DFT results

At the MACE-MPA-0 (machine-learned potential) level, CsRb2Ir3S6 (Cm) (remark: without LO-TO splitting) shows a highest-frequency Γ mode without LO–TO splitting of 342 1/cm.
At the PET-OMat-S (machine-learned potential) level, SnGe4C (I-4m2) (P = 1 GPa) (remark: without LO-TO splitting) shows a highest-frequency Γ mode without LO–TO splitting of 467 1/cm.
According to DFT (PBEsol), half-Heusler MgPtSn (remark: without LO-TO splitting) has a highest-frequency Γ mode without LO–TO splitting of 242 1/cm.
According to SevenNet-0 (machine-learned potential), Rb3LaBr6 (C2/m) (remark: without LO-TO splitting) has a highest-frequency Γ mode without LO–TO splitting of 148 1/cm.
At the HSE06 hybrid DFT level, chalcopyrite copper indium sulfide ((001) in-plane biaxial strain of +1%) (remark: without LO-TO splitting) shows a highest-frequency Γ mode without LO–TO splitting of 324 1/cm. In the lab, unstrained CuInS2 (I-42d) shows a highest zone-centre phonon of 328 cm⁻¹ (infrared spectroscopy).
At the DFT (PBEsol) level, NbFeNiSi2 (I-4m2) (lattice parameters set to ZrFeNiSi2 values) (remark: without LO-TO splitting) shows a highest-frequency Γ mode without LO–TO splitting of 527 1/cm.
At the r2SCAN meta-GGA level, Pt6AuAs (Fm-3m) (on the lattice of Pt6AuSb) (remark: without LO-TO splitting) shows a highest-frequency Γ mode without LO–TO splitting of 173 1/cm.
According to DFT (PBEsol), Al2B2P3As (P3m1) (remark: without LO-TO splitting) has a highest-frequency Γ mode without LO–TO splitting of 711 1/cm.
At the PET-OMat-S (machine-learned potential) level, MoNi2 (Fd-3m) (remark: without LO-TO splitting) shows a highest-frequency Γ mode without LO–TO splitting of 426 1/cm.
At the DFT (PBEsol) level, In5PAs2Sb2 (C2/m) (+4.5% shear deformation between [001] and [010]) (remark: without LO-TO splitting) shows a highest-frequency Γ mode without LO–TO splitting of 228 1/cm.
At the HSE06 hybrid DFT level, PtAg3 (Pm-3m) (ε_[001] = +2%, uniaxial) (remark: without LO-TO splitting) shows a highest-frequency Γ mode without LO–TO splitting of 173 1/cm.
At the DFT (PBEsol) level, CsKSn2O3 (C2) (remark: without LO-TO splitting) shows a highest-frequency Γ mode without LO–TO splitting of 639 1/cm.
According to SevenNet-l3i5 (machine-learned potential), Na2InBiCl6 (R3) (remark: without LO-TO splitting) has a highest-frequency Γ mode without LO–TO splitting of 229 1/cm.
At the HSE12 level, HfPdZn2 (F-43m) (remark: without LO-TO splitting) shows a highest-frequency Γ mode without LO–TO splitting of 184 1/cm.
According to HSE06 hybrid DFT, AlVO4 (P2/c) (remark: without LO-TO splitting) has a highest-frequency Γ mode without LO–TO splitting of 884 1/cm.
According to DFT (PBEsol), diniobium carbide (Nb2C) (P-3m1) (ε_[0001] = -2.4%, uniaxial) (remark: without LO-TO splitting) has a highest-frequency Γ mode without LO–TO splitting of 639 1/cm.
According to DFT (PBEsol), wurtzite beryllium telluride (P = 4 GPa) (remark: without LO-TO splitting) has a highest-frequency Γ mode without LO–TO splitting of 548 1/cm. In experiments on BeTe (F-43m), the highest zone-centre phonon is 461 cm⁻¹ (film, Raman scattering).
At the PET-MAD-S 1.6 (machine-learned potential) level, Be2Cd2STe3 (Pmm2) (remark: without LO-TO splitting) shows a highest-frequency Γ mode without LO–TO splitting of 484 1/cm.
At the DFT (PBEsol) level, Sr3Cr2O6 (I4/mmm) (remark: without LO-TO splitting) shows a highest-frequency Γ mode without LO–TO splitting of 654 1/cm.
According to r2SCAN meta-GGA, Ti2N2O (I4/mmm) (remark: without LO-TO splitting) has a highest-frequency Γ mode without LO–TO splitting of 777 1/cm.
According to r2SCAN+D3(BJ), KGaSSe (R3m) (on the lattice of TlGaSSe) (remark: without LO-TO splitting) has a highest-frequency Γ mode without LO–TO splitting of 288 1/cm.
According to PET-OMAD-S (machine-learned potential), K2MgGeTe4 (I-42m) (remark: without LO-TO splitting) has a highest-frequency Γ mode without LO–TO splitting of 261 1/cm.
At the PET-OMat-S (machine-learned potential) level, tellurium (Te) (P3_121) (ε_[0001] = +0.5%, uniaxial) (remark: without LO-TO splitting) shows a highest-frequency Γ mode without LO–TO splitting of 135 1/cm. In the lab, unstrained Te (P3221) shows a highest zone-centre phonon of 141 cm⁻¹ (Raman at room temperature).
According to r2SCAN meta-GGA, Ba2InO3F (P4/nmm) ((001) biaxial strain, ε∥ = +2%, ε⊥ = 0) (remark: without LO-TO splitting) has a highest-frequency Γ mode without LO–TO splitting of 553 1/cm.
According to PET-OMat-S (machine-learned potential), rhombohedral bismuth ((11-20) in-plane biaxial strain of +0.8%) (remark: without LO-TO splitting) has a highest-frequency Γ mode without LO–TO splitting of 91 1/cm. Experimentally, unstrained Bi (rhombohedral (A7), R-3m) has a highest zone-centre phonon of 98 cm⁻¹ (Raman).
According to PET-OMat-S (machine-learned potential), Sr2CdIn3 (Cm) (remark: without LO-TO splitting) has a highest-frequency Γ mode without LO–TO splitting of 135 1/cm.
According to HSE06 hybrid DFT, YHfP2 (R-3m) (remark: without LO-TO splitting) has a highest-frequency Γ mode without LO–TO splitting of 357 1/cm.
At the optB88-vdW level, CdZnGe2Bi4 (I-4) (remark: without LO-TO splitting) shows a highest-frequency Γ mode without LO–TO splitting of 172 1/cm.
According to r2SCAN meta-GGA, magnesium telluride (MgTe) (P4_2/mnm) (P = 1 GPa) (remark: without LO-TO splitting) has a highest-frequency Γ mode without LO–TO splitting of 284 1/cm.
At the MACE-MPA-0 (machine-learned potential) level, SrCaMgPAs (Cmc2_1) (P = 0.5 GPa) (remark: without LO-TO splitting) shows a highest-frequency Γ mode without LO–TO splitting of 302 1/cm.
According to MACE-MPA-0 (machine-learned potential), In3GaP2Sb2 (Cm) (P = 2 GPa) (remark: without LO-TO splitting) has a highest-frequency Γ mode without LO–TO splitting of 322 1/cm.
According to DFT (PBEsol), Rb5KO2Te (P4/mmm) (remark: without LO-TO splitting) has a highest-frequency Γ mode without LO–TO splitting of 290 1/cm.